Relaxed structures from a DFT study of Cd on Si's site in HfSiO4 (I41/amd)

They can include metastable forms and reference structures, such as a clean host or a free molecule. Learned potentials proposed many of the starting structures, and made any amorphous part.

A periodic cell (CdHf16O64Si15, charge -2), relaxed in r2SCAN with forces of up to 0.11 eV/Å left:
96
Lattice="6.5812 -6.5812 5.9708 6.5812 6.5812 5.9708 -6.5812 -6.5812 5.9708" pbc="T T T"
O -1.207 -1.61 2.648
O 1.237 -1.598 2.679
Si 0.001 -1.633 3.726
O 1.419 1.331 3.747
Hf 3.335 1.623 3.849
O 3.39 -0.456 4.138
O 3.303 -2.874 4.162
O 0 -2.885 4.779
O -0.061 -0.497 4.885
Hf 0.001 -4.943 5.22
Si 3.296 -1.646 5.221
O 4.446 -5.007 5.559
O -4.506 -4.899 5.633
O -2.077 -4.929 5.658
O 2.059 -4.941 5.661
O 4.55 1.643 5.68
O 2.1 1.707 5.86
O 2.068 -1.639 6.279
O 4.485 -1.555 6.304
Hf 6.564 -1.611 6.59
Si -3.305 -4.946 6.729
Si 3.309 -4.943 6.716
O 6.271 -3.528 6.701
Hf -0.005 -1.666 6.698
Hf 6.584 5.028 6.658
Si 3.366 1.661 6.805
O 6.566 -6.212 6.85
O 0.004 -6.149 7.101
O 0.005 -3.734 7.107
O 6.587 0.452 7.138
O 6.594 2.882 7.147
O -3.292 -6.174 7.779
O 3.329 -6.152 7.793
O -3.358 -3.74 7.818
O 3.344 -3.707 7.763
O 3.366 0.43 7.859
O 3.408 2.883 7.866
Hf -3.292 -8.217 8.209
Hf 3.322 -8.203 8.206
Si 0.031 -4.944 8.2
Cd 6.925 -4.605 8.207
Hf 3.307 -1.653 8.203
Si 6.58 1.666 8.212
O 1.245 -8.125 8.549
O -1.208 -8.157 8.552
O -1.228 -1.723 8.582
O 1.225 -1.706 8.574
O 7.785 -1.721 8.594
O 5.35 -1.649 8.633
O -1.187 -4.936 9.27
O 1.244 -4.93 9.267
O 5.376 1.638 9.313
O 7.791 1.64 9.304
Si 0.022 -8.156 9.608
O 5.314 -4.971 9.559
Si 0.003 -1.694 9.64
Si 6.578 -1.667 9.683
Hf 9.858 1.633 9.716
Hf 3.292 1.651 9.73
Hf 3.391 -4.938 9.753
O 3.293 -9.436 10.12
O 3.282 -7.015 10.128
O 3.277 -2.856 10.107
O 9.887 -2.873 10.121
O 9.848 -0.456 10.097
O 3.274 -0.425 10.136
O 0.061 -9.416 10.563
O -0.008 -0.443 10.625
O 0.005 -6.97 10.73
O 0.011 -2.877 10.75
O 6.619 -2.87 10.777
O 6.597 -0.44 10.756
Hf -0.044 -11.519 11.151
Si 3.286 -8.228 11.195
Hf 6.587 -4.986 11.233
Hf 0.037 -4.906 11.192
Si 3.289 -1.654 11.192
Si 9.877 -1.657 11.188
O 2.065 -4.932 11.633
O 4.499 -4.942 11.756
O 4.517 -1.667 12.248
O 4.486 -8.255 12.286
O 2.069 -8.221 12.262
O 2.086 -1.67 12.275
O 8.668 -1.653 12.262
O 11.09 -1.658 12.256
Si 3.249 -4.938 12.742
Hf 6.594 -1.652 12.651
O 6.577 -6.18 13.136
O 6.575 -3.697 13.131
O 3.224 -6.171 13.798
O 3.236 -3.718 13.811
Hf 3.277 -8.247 14.178
Si 6.589 -4.934 14.177
O 5.343 -4.943 15.22
O 7.826 -4.943 15.224

A periodic cell (CdHf16O64Si15), relaxed in r2SCAN with forces of up to 0.17 eV/Å left:
96
Lattice="6.5812 -6.5812 5.9708 6.5812 6.5812 5.9708 -6.5812 -6.5812 5.9708" pbc="T T T"
O -1.206 -1.61 2.637
O 1.22 -1.598 2.681
Si -0.013 -1.627 3.741
O 1.374 1.315 3.731
Hf 3.393 1.609 3.786
O 3.363 -0.451 4.142
O 3.299 -2.877 4.162
O -0.009 -2.875 4.792
O -0.095 -0.475 4.882
Hf 0.002 -4.934 5.223
Si 3.287 -1.65 5.226
O 4.46 -5.037 5.566
O -4.511 -4.899 5.62
O -2.076 -4.924 5.661
O 2.062 -4.945 5.659
O 4.534 1.632 5.659
O 2.069 1.676 5.786
O 2.059 -1.64 6.289
O 4.487 -1.57 6.307
Si -3.311 -4.959 6.711
Si 3.311 -4.95 6.709
O 6.242 -3.56 6.717
Hf -0.019 -1.664 6.701
Hf 6.547 -1.543 6.663
Hf 6.589 4.987 6.71
Si 3.34 1.645 6.769
O 6.673 -6.161 6.892
O 0.011 -6.157 7.113
O 0.006 -3.73 7.112
O 6.586 0.47 7.149
O 6.593 2.888 7.145
O -3.283 -6.168 7.793
O 3.326 -6.143 7.814
O -3.435 -3.767 7.831
O 3.34 -3.717 7.769
O 3.335 0.428 7.838
O 3.355 2.873 7.827
Hf -3.294 -8.24 8.21
Hf 3.307 -8.212 8.211
Si 0.041 -4.943 8.191
Cd 6.967 -4.547 8.207
Hf 3.279 -1.65 8.208
Si 6.576 1.686 8.23
O -1.216 -8.183 8.584
O 1.229 -8.161 8.593
O 7.751 -1.796 8.59
O -1.241 -1.719 8.607
O 1.205 -1.687 8.595
O 5.35 -1.64 8.628
O -1.174 -4.932 9.272
O 1.244 -4.925 9.275
O 5.36 1.657 9.306
O 7.789 1.652 9.308
O 5.359 -4.845 9.529
Si 0.002 -8.178 9.652
Hf 3.342 -4.93 9.713
Si -0.011 -1.689 9.668
Si 6.559 -1.666 9.709
Hf 9.853 1.626 9.717
Hf 3.286 1.652 9.72
O 3.283 -9.431 10.11
O 3.294 -7.004 10.132
O 3.265 -2.858 10.106
O 9.881 -2.898 10.127
O 9.82 -0.476 10.088
O 3.272 -0.426 10.134
O 0.036 -9.449 10.636
O -0.023 -0.443 10.685
O -0.013 -6.984 10.763
O 0.002 -2.873 10.776
O 6.62 -2.866 10.801
O 6.596 -0.43 10.759
Hf -0.034 -11.549 11.117
Si 3.268 -8.227 11.197
Hf 0.039 -4.901 11.196
Si 3.283 -1.655 11.196
Si 9.872 -1.67 11.194
Hf 6.55 -4.971 11.282
O 2.065 -4.934 11.616
O 4.495 -4.96 11.707
O 4.463 -8.279 12.302
O 2.039 -8.22 12.264
O 2.079 -1.671 12.285
O 4.512 -1.664 12.258
O 8.668 -1.654 12.282
O 11.096 -1.642 12.259
Si 3.249 -4.948 12.724
Hf 6.589 -1.651 12.671
O 6.561 -6.183 13.136
O 6.571 -3.709 13.13
O 3.218 -6.178 13.786
O 3.251 -3.732 13.797
Hf 3.278 -8.239 14.179
Si 6.575 -4.944 14.178
O 5.34 -4.957 15.227
O 7.804 -4.949 15.232

A periodic cell (CdHf16O64Si15, atomic moments summing to 1.8 μB), relaxed in r2SCAN with forces of up to 0.28 eV/Å left:
96
Lattice="6.5812 -6.5812 5.9708 6.5812 6.5812 5.9708 -6.5812 -6.5812 5.9708" pbc="T T T"
O -1.205 -1.612 2.646
O 1.215 -1.609 2.676
Si -0.008 -1.637 3.749
O 1.383 1.296 3.726
Hf 3.364 1.611 3.815
O 3.365 -0.455 4.145
O 3.29 -2.877 4.155
O -0.008 -2.886 4.795
O -0.078 -0.488 4.894
Hf -0.007 -4.943 5.223
Si 3.283 -1.654 5.225
O 4.448 -5.017 5.555
O -4.533 -4.904 5.646
O -2.09 -4.924 5.661
O 2.051 -4.945 5.654
O 4.548 1.639 5.672
O 2.108 1.688 5.807
O 2.06 -1.648 6.296
O 4.482 -1.571 6.305
Hf 6.55 -1.572 6.633
Si -3.317 -4.952 6.726
Si 3.3 -4.945 6.701
O 6.23 -3.554 6.723
Hf -0.015 -1.665 6.716
Hf 6.579 4.91 6.728
Si 3.362 1.653 6.793
O 6.578 -6.19 6.871
O -0.008 -6.151 7.106
O -0.008 -3.725 7.118
O 6.589 0.452 7.139
O 6.589 2.863 7.152
O -3.296 -6.171 7.792
O 3.324 -6.142 7.803
O -3.406 -3.754 7.835
O 3.328 -3.723 7.775
O 3.347 0.429 7.853
O 3.384 2.877 7.85
Hf -3.29 -8.229 8.213
Hf 3.302 -8.216 8.212
Si 0.008 -4.941 8.19
Cd 6.955 -4.563 8.211
Hf 3.289 -1.645 8.208
Si 6.577 1.652 8.231
O -1.215 -8.171 8.567
O 1.233 -8.134 8.569
O 7.764 -1.764 8.586
O -1.232 -1.685 8.627
O 1.21 -1.671 8.613
O 5.347 -1.651 8.628
O -1.192 -4.929 9.282
O 1.218 -4.929 9.269
O 5.366 1.636 9.313
O 7.793 1.637 9.303
O 5.327 -4.943 9.549
Si 0.009 -8.157 9.627
Hf 3.266 -4.94 9.694
Si -0.004 -1.661 9.691
Si 6.566 -1.672 9.695
Hf 3.288 1.649 9.733
Hf 9.851 1.63 9.701
O 3.283 -9.432 10.117
O 3.286 -7.004 10.13
O 3.266 -2.869 10.107
O 9.882 -2.887 10.128
O 9.829 -0.464 10.088
O 3.267 -0.43 10.138
O 0.045 -9.41 10.614
O -0.006 -6.97 10.747
O -0.006 -0.414 10.725
O 0.005 -2.861 10.786
O 6.614 -2.889 10.775
O 6.595 -0.446 10.761
Hf -0.055 -11.467 11.099
Si 3.276 -8.226 11.2
Hf 0.027 -4.912 11.197
Si 3.277 -1.66 11.195
Si 9.873 -1.661 11.192
Hf 6.631 -4.993 11.291
O 2.076 -4.931 11.605
O 4.523 -4.942 11.667
O 4.474 -8.271 12.302
O 2.049 -8.218 12.263
O 2.069 -1.672 12.284
O 4.506 -1.67 12.254
O 8.668 -1.654 12.275
O 11.095 -1.651 12.262
Si 3.276 -4.941 12.701
Hf 6.586 -1.649 12.659
O 6.58 -6.171 13.139
O 6.585 -3.704 13.125
O 3.252 -6.169 13.765
O 3.266 -3.727 13.778
Hf 3.277 -8.24 14.179
Si 6.589 -4.929 14.182
O 5.346 -4.938 15.224
O 7.815 -4.934 15.237

A periodic cell (CdHf16O64Si15, charge +2), relaxed in r2SCAN with forces of up to 0.40 eV/Å left:
96
Lattice="6.5812 -6.5812 5.9708 6.5812 6.5812 5.9708 -6.5812 -6.5812 5.9708" pbc="T T T"
O -1.197 -1.585 2.597
O 1.198 -1.618 2.616
O 1.371 1.333 3.581
Si -0.007 -1.626 3.721
Hf 3.36 1.524 3.876
O 3.274 -2.923 4.138
O 3.338 -0.512 4.158
O -0.008 -2.874 4.766
O -0.066 -0.461 4.838
Hf 0.017 -4.93 5.223
Si 3.261 -1.718 5.226
O 4.471 -5.088 5.538
O -2.097 -4.981 5.589
O 2.065 -4.955 5.615
O 4.573 1.604 5.685
O -4.622 -4.963 5.809
O 2.145 1.635 5.764
O 2.049 -1.679 6.308
O 4.475 -1.655 6.3
Si -3.246 -5.015 6.714
Si 3.296 -4.983 6.684
Hf -0.009 -1.641 6.711
Hf 6.483 -1.516 6.66
Hf 6.583 4.764 6.739
Si 3.375 1.626 6.788
O 6.093 -3.887 6.936
O -0.01 -6.154 7.12
O -0.032 -3.712 7.122
O 6.601 0.432 7.106
O 6.597 2.82 7.118
O -3.224 -6.197 7.811
O 3.231 -6.179 7.792
O -3.189 -3.736 7.757
O 3.279 -3.747 7.752
O 3.353 0.404 7.848
O 3.386 2.853 7.841
O 5.647 -5.168 7.875
Cd 7.806 -3.825 8.107
Hf -3.274 -8.261 8.201
Hf 3.273 -8.237 8.209
Si -0.017 -4.935 8.19
Hf 3.259 -1.677 8.218
Si 6.598 1.616 8.216
O -1.211 -8.255 8.606
O 1.217 -8.234 8.616
O 5.357 -1.626 8.593
O 7.769 -1.648 8.593
O -1.196 -1.578 8.67
O 1.213 -1.596 8.66
O 5.34 -4.851 9.171
O -1.193 -4.948 9.306
O 1.2 -4.924 9.272
O 5.388 1.625 9.281
O 7.818 1.615 9.265
Si -0.001 -8.217 9.678
Hf 3.218 -4.953 9.675
Si 6.54 -1.624 9.704
Hf 3.331 1.623 9.697
Hf 9.86 1.609 9.663
Si 0.018 -1.595 9.757
O 3.282 -9.473 10.137
O 3.269 -7.035 10.119
O 3.27 -2.871 10.088
O 9.863 -2.902 10.094
O 9.842 -0.471 10.079
O 3.261 -0.432 10.144
O 6.603 -2.89 10.709
O -0.005 -9.415 10.793
O -0.012 -7.001 10.762
O 0.007 -2.858 10.786
O 6.579 -0.426 10.779
O 0.011 -0.416 10.927
Hf -0.063 -11.472 11.011
Si 3.265 -8.251 11.206
Hf 6.71 -4.983 11.158
Hf 0.037 -4.934 11.151
Si 3.28 -1.67 11.193
Si 9.866 -1.684 11.179
O 4.548 -4.942 11.498
O 2.094 -4.944 11.589
O 2.035 -8.287 12.289
O 4.49 -8.229 12.289
O 2.064 -1.674 12.282
O 4.512 -1.681 12.252
O 8.66 -1.681 12.269
O 11.098 -1.662 12.252
Si 3.359 -4.938 12.624
Hf 6.583 -1.655 12.669
O 6.617 -6.159 13.082
O 6.623 -3.712 13.061
O 3.335 -6.157 13.716
O 3.329 -3.739 13.726
Si 6.625 -4.926 14.12
Hf 3.382 -8.172 14.178
O 5.391 -4.932 15.195
O 7.815 -4.923 15.247

A periodic cell (CdHf16O64Si15, charge +4, atomic moments summing to 1.7 μB), relaxed in r2SCAN with forces of up to 0.60 eV/Å left:
96
Lattice="6.5812 -6.5812 5.9708 6.5812 6.5812 5.9708 -6.5812 -6.5812 5.9708" pbc="T T T"
O -1.215 -1.606 2.57
O 1.182 -1.503 2.614
Hf 3.662 1.521 3.603
Si -0.041 -1.591 3.7
O 3.238 -2.898 4.125
O 3.438 -0.487 4.086
O 1.748 1.347 4.548
O -0.008 -2.835 4.754
O -0.168 -0.409 4.811
Hf -0.005 -4.91 5.2
Si 3.29 -1.677 5.191
O -4.578 -4.993 5.612
O 2.07 -4.971 5.642
O 4.486 -5.005 5.558
O -2.098 -4.908 5.636
O 4.472 1.59 5.573
O 4.5 -1.685 6.278
O 2.056 -1.592 6.251
Si -3.343 -4.992 6.651
Si 3.319 -4.958 6.694
Hf -0.013 -1.67 6.682
Hf 6.528 -1.468 6.65
Si 3.368 1.658 6.745
Hf 6.559 4.82 6.698
O 6.353 -4.295 7.024
O 0.042 -6.154 7.104
O 0.071 -3.712 7.074
O 6.559 0.474 7.101
O 6.564 2.852 7.112
O 6.523 -5.637 7.223
O -3.282 -6.17 7.78
O 3.377 -6.153 7.802
O -3.479 -3.8 7.802
O 3.345 -3.732 7.766
O 3.278 0.417 7.753
O 3.347 2.863 7.799
Si 0.169 -4.926 8.132
Hf -3.294 -8.29 8.189
Hf 3.277 -8.22 8.194
Hf 3.251 -1.667 8.182
Si 6.551 1.662 8.222
O 5.34 -1.624 8.547
O -1.214 -8.239 8.607
O 1.207 -8.237 8.62
O -1.226 -1.678 8.62
O 7.724 -1.711 8.591
O 1.2 -1.648 8.606
Cd 7.613 -3.943 8.79
O -1.028 -4.887 9.234
O 1.32 -4.938 9.254
O 5.333 1.639 9.276
O 7.76 1.627 9.291
O 5.545 -4.858 9.426
Si -0.01 -8.244 9.697
Hf 3.31 -4.949 9.68
Si -0.004 -1.657 9.695
Si 6.478 -1.589 9.695
Hf 3.282 1.637 9.691
Hf 9.816 1.609 9.72
O 3.263 -9.455 10.103
O 3.304 -7.013 10.121
O 3.312 -2.883 10.095
O 9.852 -2.95 10.066
O 9.827 -0.5 10.078
O 3.278 -0.439 10.096
O -0.021 -6.984 10.748
O 6.527 -2.916 10.671
O -0.023 -9.424 10.834
O 0.004 -2.888 10.764
O -0.013 -0.47 10.826
O 6.532 -0.423 10.782
Hf -0.051 -11.557 10.995
Si 3.261 -8.247 11.189
Hf 0.059 -4.917 11.163
Si 3.279 -1.659 11.177
Si 9.845 -1.718 11.164
Hf 6.366 -4.983 11.386
O 4.394 -4.958 11.638
O 2.022 -4.946 11.6
O 8.516 -4.56 11.837
O 11.079 -1.695 12.227
O 4.464 -8.281 12.3
O 2.03 -8.24 12.271
O 2.052 -1.665 12.257
O 4.495 -1.666 12.265
O 8.631 -1.688 12.254
Si 3.188 -4.95 12.715
Hf 6.565 -1.622 12.705
O 6.538 -6.168 13.123
O 6.437 -3.708 13.118
O 3.209 -6.174 13.771
O 3.21 -3.744 13.781
Hf 3.328 -8.187 14.167
Si 6.537 -4.928 14.169
O 5.319 -4.974 15.226
O 7.775 -4.91 15.205

A periodic cell (CdHf16O64Si15, charge -1, atomic moments summing to 0.9 μB), relaxed in r2SCAN with forces of up to 0.32 eV/Å left:
96
Lattice="6.5812 -6.5812 5.9708 6.5812 6.5812 5.9708 -6.5812 -6.5812 5.9708" pbc="T T T"
O -1.202 -1.609 2.639
O 1.232 -1.599 2.677
Si -0.002 -1.629 3.732
O 1.403 1.305 3.733
Hf 3.368 1.613 3.814
O 3.383 -0.454 4.139
O 3.303 -2.875 4.16
O 0 -2.88 4.783
O -0.078 -0.487 4.883
Hf 0.004 -4.937 5.22
Si 3.294 -1.648 5.221
O 4.455 -5.022 5.559
O -4.506 -4.897 5.628
O -2.072 -4.927 5.658
O 2.063 -4.943 5.658
O 4.546 1.64 5.666
O 2.094 1.693 5.81
O 2.067 -1.64 6.283
O 4.488 -1.56 6.304
Hf 6.557 -1.575 6.624
Si -3.303 -4.951 6.719
Si 3.313 -4.946 6.71
O 6.247 -3.541 6.711
Hf -0.009 -1.664 6.696
Hf 6.592 5.011 6.685
Si 3.355 1.655 6.783
O 6.628 -6.186 6.871
O 0.011 -6.152 7.106
O 0.007 -3.731 7.109
O 6.589 0.46 7.14
O 6.598 2.888 7.144
O -3.283 -6.169 7.787
O 3.331 -6.146 7.802
O -3.39 -3.754 7.826
O 3.343 -3.712 7.765
O 3.351 0.431 7.846
O 3.384 2.879 7.845
Hf -3.29 -8.228 8.209
Hf 3.319 -8.206 8.208
Si 0.039 -4.942 8.195
Cd 6.955 -4.571 8.207
Hf 3.296 -1.651 8.204
Si 6.582 1.676 8.217
O -1.208 -8.173 8.566
O 1.241 -8.142 8.567
O 7.77 -1.753 8.587
O -1.231 -1.718 8.593
O 1.218 -1.693 8.583
O 5.355 -1.644 8.625
O -1.178 -4.934 9.272
O 1.249 -4.925 9.269
O 5.372 1.647 9.305
O 7.793 1.645 9.303
O 5.338 -4.901 9.54
Si 0.017 -8.169 9.628
Hf 3.372 -4.934 9.731
Si -0.001 -1.688 9.654
Si 6.572 -1.665 9.693
Hf 9.859 1.63 9.714
Hf 3.294 1.654 9.725
O 3.291 -9.433 10.113
O 3.293 -7.008 10.129
O 3.276 -2.856 10.105
O 9.886 -2.885 10.121
O 9.838 -0.466 10.09
O 3.278 -0.424 10.132
O 0.051 -9.427 10.605
O 0.001 -6.977 10.743
O -0.013 -0.442 10.658
O 0.009 -2.872 10.762
O 6.626 -2.868 10.784
O 6.599 -0.435 10.756
Hf -0.037 -11.53 11.134
Si 3.281 -8.227 11.195
Hf 0.042 -4.903 11.193
Si 3.29 -1.653 11.191
Si 9.878 -1.662 11.189
Hf 6.574 -4.981 11.251
O 2.071 -4.932 11.622
O 4.501 -4.953 11.726
O 4.478 -8.268 12.293
O 2.057 -8.22 12.261
O 2.087 -1.669 12.277
O 4.518 -1.664 12.252
O 8.673 -1.654 12.271
O 11.097 -1.649 12.255
Si 3.255 -4.944 12.73
Hf 6.595 -1.65 12.66
O 6.575 -6.179 13.134
O 6.579 -3.704 13.126
O 3.227 -6.174 13.79
O 3.249 -3.724 13.801
Hf 3.281 -8.242 14.174
Si 6.586 -4.937 14.177
O 5.346 -4.948 15.222
O 7.82 -4.944 15.228

A periodic cell (CdHf16O64Si15, charge +1, atomic moments summing to 0.9 μB), relaxed in r2SCAN with forces of up to 0.61 eV/Å left:
96
Lattice="6.5812 -6.5812 5.9708 6.5812 6.5812 5.9708 -6.5812 -6.5812 5.9708" pbc="T T T"
O -1.208 -1.67 2.634
O 1.191 -1.602 2.627
Si -0.005 -1.653 3.741
O 1.396 1.286 3.667
Hf 3.359 1.56 3.877
O 3.274 -2.901 4.129
O 3.342 -0.492 4.149
O 0.016 -2.897 4.783
O -0.064 -0.498 4.875
Hf 0.018 -4.937 5.215
Si 3.255 -1.694 5.22
O 4.479 -5.06 5.56
O -2.09 -4.942 5.62
O 2.073 -4.923 5.625
O -4.587 -4.97 5.741
O 4.572 1.621 5.688
O 2.141 1.668 5.804
O 2.05 -1.681 6.316
O 4.464 -1.609 6.283
Hf 6.509 -1.598 6.564
Si -3.273 -4.985 6.72
Si 3.308 -4.968 6.694
O 6.238 -3.606 6.727
Hf -0.011 -1.643 6.742
Si 3.382 1.639 6.803
Hf 6.574 4.789 6.752
O -0.006 -6.133 7.096
O -0.02 -3.701 7.131
O 6.605 0.427 7.102
O 6.599 2.83 7.132
O -3.249 -6.185 7.799
O 3.193 -6.17 7.786
O 3.347 -3.75 7.78
O -3.305 -3.738 7.791
O 3.356 0.415 7.857
O 3.4 2.864 7.854
O 5.769 -5.728 8.065
Hf -3.283 -8.241 8.191
Hf 3.279 -8.23 8.206
Si -0.01 -4.927 8.188
Cd 7.573 -4.009 8.165
Hf 3.286 -1.661 8.213
Si 6.596 1.6 8.213
O -1.22 -8.155 8.534
O 1.224 -8.137 8.536
O 7.789 -1.706 8.593
O 5.352 -1.619 8.584
O -1.205 -1.568 8.681
O 1.213 -1.582 8.678
O 5.354 -5.221 9.249
O -1.195 -4.932 9.292
O 1.205 -4.914 9.271
O 5.388 1.613 9.293
O 7.817 1.61 9.271
Si 0.002 -8.119 9.583
Hf 3.225 -4.959 9.678
Si 6.549 -1.649 9.67
Hf 3.312 1.629 9.72
Hf 9.868 1.619 9.67
Si 0.009 -1.555 9.776
O 3.267 -9.463 10.131
O 3.282 -7.032 10.112
O 3.276 -2.877 10.088
O 9.9 -2.892 10.109
O 9.839 -0.46 10.085
O 3.269 -0.434 10.142
O 0.021 -9.362 10.579
O -0.009 -6.955 10.716
O 6.567 -2.935 10.667
O -0.001 -2.831 10.801
O 6.593 -0.456 10.763
O 0.001 -0.381 10.951
Hf -0.061 -11.35 11.062
Si 3.278 -8.245 11.201
Hf 6.702 -5.014 11.205
Hf 0.038 -4.918 11.172
Si 3.272 -1.672 11.186
Si 9.876 -1.671 11.18
O 4.539 -4.937 11.522
O 2.094 -4.936 11.591
O 4.505 -1.684 12.235
O 8.657 -1.699 12.243
O 4.493 -8.259 12.296
O 2.05 -8.242 12.263
O 2.06 -1.672 12.281
O 11.093 -1.636 12.273
Si 3.348 -4.936 12.639
Hf 6.579 -1.645 12.631
O 6.608 -6.148 13.102
O 6.604 -3.694 13.074
O 3.328 -6.158 13.724
O 3.317 -3.73 13.732
Si 6.615 -4.906 14.143
Hf 3.334 -8.198 14.175
O 5.378 -4.914 15.206
O 7.821 -4.911 15.237

A periodic cell (CdHf16O64Si15, charge +3, atomic moments summing to 0.9 μB), relaxed in r2SCAN with forces of up to 0.49 eV/Å left:
96
Lattice="6.5812 -6.5812 5.9708 6.5812 6.5812 5.9708 -6.5812 -6.5812 5.9708" pbc="T T T"
O -1.211 -1.598 2.609
O 1.188 -1.595 2.605
Si -0.009 -1.627 3.718
Hf 3.356 1.542 3.855
O 3.257 -2.905 4.123
O 3.335 -0.491 4.168
O -0.005 -2.87 4.767
O -0.04 -0.458 4.834
Hf -0.008 -4.924 5.228
Si 3.274 -1.712 5.224
O 4.456 -5.019 5.53
O -2.116 -4.971 5.595
O 2.038 -4.941 5.613
O 2.148 1.627 5.748
O 4.57 1.623 5.673
O -4.639 -4.944 5.789
O 2.071 -1.685 6.316
O 4.504 -1.686 6.291
Si -3.278 -4.999 6.713
Si 3.262 -4.971 6.669
Hf 0.003 -1.649 6.695
Hf 6.51 -1.398 6.656
Hf 6.575 4.796 6.738
Si 3.373 1.628 6.78
O -0.019 -6.16 7.133
O 6.134 -4.47 7.118
O -0.037 -3.714 7.114
O 6.594 0.507 7.091
O 6.596 2.862 7.118
O -3.233 -6.182 7.812
O 3.225 -6.177 7.771
O 3.322 -3.761 7.766
O -3.229 -3.722 7.758
O 3.367 0.402 7.836
O 3.369 2.851 7.838
O 5.682 -5.52 7.947
Hf -3.283 -8.246 8.196
Hf 3.264 -8.246 8.207
Si -0.024 -4.932 8.185
Cd 7.78 -3.681 8.169
Hf 3.266 -1.673 8.215
Si 6.592 1.676 8.224
O -1.217 -8.284 8.631
O 1.205 -8.275 8.641
O 5.378 -1.644 8.556
O 7.767 -1.563 8.593
O -1.184 -1.579 8.655
O 1.224 -1.605 8.655
O 5.358 -5.03 9.157
O -1.198 -4.924 9.303
O 1.196 -4.911 9.267
O 5.38 1.646 9.282
O 7.808 1.63 9.266
O 7.923 -5.206 9.52
Si -0.011 -8.254 9.71
Hf 3.194 -4.959 9.677
Si 0.026 -1.601 9.742
Si 6.528 -1.603 9.707
Hf 3.329 1.629 9.697
Hf 9.846 1.635 9.653
O 3.278 -9.472 10.137
O 3.251 -7.033 10.113
O 3.29 -2.873 10.086
O 9.842 -2.88 10.086
O 3.278 -0.435 10.132
O 9.861 -0.446 10.085
O 6.599 -2.904 10.661
O -0.012 -6.989 10.752
O 0.009 -2.846 10.784
O 6.544 -0.421 10.788
O -0.025 -9.426 10.88
O 0.001 -0.417 10.905
Hf -0.052 -11.512 10.956
Hf 0.026 -4.894 11.136
Si 3.264 -8.249 11.202
Hf 6.721 -4.987 11.179
Si 3.286 -1.667 11.191
Si 9.857 -1.667 11.18
O 4.543 -4.935 11.49
O 2.089 -4.936 11.578
O 2.031 -8.27 12.291
O 4.49 -8.216 12.284
O 2.062 -1.662 12.269
O 4.511 -1.68 12.261
O 8.644 -1.667 12.267
O 11.09 -1.656 12.253
Si 3.355 -4.923 12.616
Hf 6.575 -1.649 12.687
O 6.622 -3.715 13.037
O 6.623 -6.164 13.069
O 3.33 -6.141 13.71
O 3.313 -3.728 13.719
Si 6.62 -4.926 14.096
Hf 3.407 -8.147 14.181
O 5.389 -4.928 15.172
O 7.806 -4.927 15.226

A periodic cell (CdHf16O64Si15, charge -4), relaxed in r2SCAN with forces of up to 0.14 eV/Å left:
96
Lattice="6.5812 -6.5812 5.9708 6.5812 6.5812 5.9708 -6.5812 -6.5812 5.9708" pbc="T T T"
O 1.251 -1.818 2.548
O -1.12 -1.464 2.651
Si 0.149 -1.307 3.778
Hf 3.191 1.536 3.757
O 1.122 0.074 3.993
O 3.543 -0.508 4.092
O 3.288 -2.901 4.17
O 0.149 -2.739 4.776
Hf 0.03 -4.836 5.184
Si 3.293 -1.651 5.204
O 4.471 -4.988 5.594
O -2.039 -4.941 5.627
O 2.075 -4.942 5.64
O -4.446 -4.85 5.614
O 4.505 1.638 5.646
O 2.077 1.716 5.647
O 2.067 -1.566 6.271
O 4.476 -1.615 6.309
Hf 6.555 -1.651 6.622
Si -3.252 -4.934 6.712
Si 3.304 -4.93 6.717
Hf -0.08 -1.637 6.694
Si 3.29 1.687 6.712
Hf 6.623 5.06 6.724
O 6.704 -6.157 6.946
O 6.399 -3.577 6.859
O 0.007 -6.133 7.102
O -0.005 -3.717 7.097
O 6.562 0.448 7.132
O 6.539 2.869 7.087
O -3.327 -6.178 7.758
O 3.299 -6.135 7.799
O -3.201 -3.745 7.802
O 3.296 -3.688 7.751
O 3.29 0.471 7.798
O 3.329 2.902 7.794
Hf -3.302 -8.254 8.177
Hf 3.392 -8.176 8.222
Si -0.008 -4.93 8.198
Hf 3.289 -1.629 8.175
Si 6.58 1.686 8.179
O -1.176 -8.205 8.535
Cd 7.309 -4.549 8.488
O 1.278 -8.145 8.584
O -1.217 -1.652 8.607
O 1.238 -1.675 8.603
O 5.34 -1.6 8.628
O 7.783 -1.639 8.611
O -1.234 -4.926 9.264
O 1.21 -4.906 9.267
O 5.377 1.71 9.284
O 7.804 1.662 9.262
O 5.299 -4.953 9.452
Si 0.031 -8.171 9.621
Hf 3.391 -4.921 9.738
Si 0.014 -1.651 9.668
Si 6.563 -1.62 9.697
Hf 9.889 1.625 9.7
Hf 3.289 1.676 9.692
O 3.356 -9.413 10.091
O 9.916 -2.874 10.114
O 3.301 -2.832 10.08
O 3.299 -0.396 10.105
O 9.876 -0.446 10.111
O 3.26 -7.001 10.156
O 0.019 -9.409 10.63
O -0.01 -6.974 10.727
O -0.003 -2.859 10.741
O 0.012 -0.408 10.673
O 6.602 -0.369 10.744
O 6.543 -2.802 10.81
O 5.866 -7.135 11.043
Hf 6.533 -5.119 11.112
Si 3.293 -8.232 11.21
Hf -0.02 -4.898 11.171
Si 9.899 -1.664 11.189
Si 3.313 -1.63 11.161
Hf -0.006 -11.504 11.274
O 2.035 -4.926 11.636
O 4.469 -4.883 11.703
O 2.037 -8.233 12.241
O 2.101 -1.667 12.218
O 4.514 -1.625 12.247
O 8.685 -1.636 12.256
O 11.107 -1.63 12.274
O 4.391 -8.416 12.391
Hf 6.609 -1.651 12.647
Si 3.241 -4.948 12.716
O 6.609 -3.685 13.133
O 6.645 -6.164 13.155
O 3.255 -6.185 13.769
O 3.272 -3.739 13.797
Hf 3.269 -8.282 14.204
Si 6.604 -4.909 14.184
O 5.353 -4.939 15.225
O 7.833 -4.9 15.25
